DFT results

| Compound | Symmetry | Case | Functional | Remark | Result | measured |
|---|---|---|---|---|---|---|
| CuVO3 | Cm | - | DFT (r2SCAN) | - | volume 14.6 A^3/atom | - |
| AuCoO2 | R-3m | - | DFT (r2SCAN) | - | volume 11.0 A^3/atom | - |
| CsPbIrH6 | P3m1 | - | PET-OMAD-S (machine-learned potential) | - | lowest zone-center optical phonon frequency (negative if imaginary) 45.08 cm⁻¹ | - |
| sulfur dioxide | P2_12_12_1 | - | DFT (LDA) | without LO-TO splitting | ω_max(Γ) 1232 cm⁻¹ | SO2 (Aea2): highest zone-centre phonon 1322 cm⁻¹ (infrared absorption) |
| wurtzite magnesium selenide | P6_3mc | +0.75% uniaxial strain along [1-100] | DFT (r2SCAN) | without LO-TO splitting | ω_max(Γ) 299 cm⁻¹ | - |
| LiRhNiIn | F-43m | - | DFT (r2SCAN) | - | volume 14.0 A^3/atom | - |
| NiCo3 | Pm-3m | on the lattice of MoCo3 | LAK | doubtful: a control may not isolate what it is meant to, or may not be quite as described | magnetic moment per atom 1.64 Bohr magnetons per atom | - |
| Mg5In | R32 | - | DFT (LDA) | - | volume 21.3 A^3/atom | - |